Task: estimate the TASK result for ilmenite CdSnO3 (R-3) (R-3 order with 25% unlike pairs).
Answer: calculated energy gap 2.7 eV
Experiment gives CdSnO3 (ilmenite, R-3) a band gap of 3.07 eV.

Q: What does MS2 give for Fe6AlSi (P-6m2)?
A: The calculated energy gap is 0.0 eV.

Task: estimate the HSE06 hybrid DFT result for ordered Ba<sub>2</sub>Sn<sub>0.75</sub>Ge<sub>0.25</sub>P<sub>2</sub> (P1) ((001) in-plane biaxial strain of -1.6%).
Answer: calculated energy gap 0.8 eV

Q: What does HSE06 hybrid DFT give for BaMn<sub>2</sub>F<sub>6</sub> (P-31m) (using the SrMn<sub>2</sub>F<sub>6</sub> cell parameters)?
A: The calculated energy gap is 4.6 eV.

Q: What does HSE06 hybrid DFT give for B11 TiAg (-0.8% strain applied along the [110] axis)?
A: The calculated energy gap is 0.0 eV.

Q: What does RS-DDH give for 4H-GeC (P63mc) (-1.5% uniaxial strain along [0001])?
A: The calculated energy gap is 3.0 eV.

Q: What does mBEEF give for BeHgGe<sub>2</sub>N<sub>4</sub> (C222)?
A: The calculated energy gap is 0.0 eV.

Task: estimate the BLYP result for Sr3Ag2Zn2Sb4 (P-3m1) (+2.25% shear strain between [1-100] and [0001]).
Answer: calculated energy gap 0.0 eV

Task: estimate the SCAN result for PbSrPBr (R3m) (using the BaSrPBr cell parameters).
Answer: calculated energy gap 1.4 eV

Q: What does BEEF-vdW give for NbV<sub>4</sub>Au<sub>5</sub> (P4/mmm)?
A: The calculated energy gap is 0.0 eV.

Q: What does PBEsol+D3(BJ) give for Sr<sub>4</sub>CuAuBi<sub>2</sub> (P4/mmm)?
A: The calculated energy gap is 0.0 eV.

Q: What does AM05 give for TiAuNiGa (F-43m)?
A: The calculated energy gap is 0.0 eV.

Task: estimate the MVS result for Be2CuScTe4 (C2).
Answer: calculated energy gap 1.8 eV

Q: What does HSE12s give for SrLa<sub>2</sub>Te<sub>2</sub>F<sub>4</sub> (I4/mmm) (+2% strain applied along the [001] axis)?
A: The calculated energy gap is 1.3 eV.

Q: What does HSEsol give for NiO (Fm-3m) (remark: not the ground state)?
A: The calculated energy gap is 2.8 eV.
Measurements on it find a band gap of 4.3 eV (rocksalt (cubic)).

Task: estimate the r2SCAN+rVV10 result for SnGe<sub>6</sub>Se<sub>3</sub>Te<sub>4</sub> (R3m) (+1.5% biaxial strain parallel to (0001), zero out-of-plane strain).
Answer: calculated energy gap 0.4 eV

Q: What does r2SCAN+rVV10 give for IrSi<sub>4</sub>O<sub>10</sub> (P4/ncc) (using the CoSi<sub>4</sub>O<sub>10</sub> cell parameters)?
A: The calculated energy gap is 1.3 eV.

Q: What does HSE06 hybrid DFT give for ordered MgSn<sub>0.5</sub>Si<sub>0.5</sub>N<sub>2</sub> (I-42m) (under 1.5 GPa pressure)?
A: The calculated energy gap is 2.8 eV.

Task: estimate the HSE06 hybrid DFT result for TiV3C2N2 (P-6m2).
Answer: calculated energy gap 0.0 eV

Task: estimate the PBEsol+D3(BJ) result for C<sub>4</sub>H<sub>6</sub>O<sub>2</sub>S<sub>2</sub> (P-1).
Answer: calculated energy gap 2.5 eV

Task: estimate the HSE06 hybrid DFT result for AgLi2AcBi2 (P-3m1).
Answer: calculated energy gap 0.5 eV

Q: What does HSE06 hybrid DFT give for IrSbS (P2<sub>1</sub>/c)?
A: The calculated energy gap is 1.3 eV.

Q: What does HSE06 hybrid DFT give for CsAuMnTe<sub>2</sub> (Cmme) (uud spin arrangement)?
A: The calculated energy gap is 2.0 eV.

Q: What does revPBE0 give for Ba3AsClBr2 (P4/mmm) (on the lattice of Sr3AsClBr2)?
A: The calculated energy gap is 1.8 eV.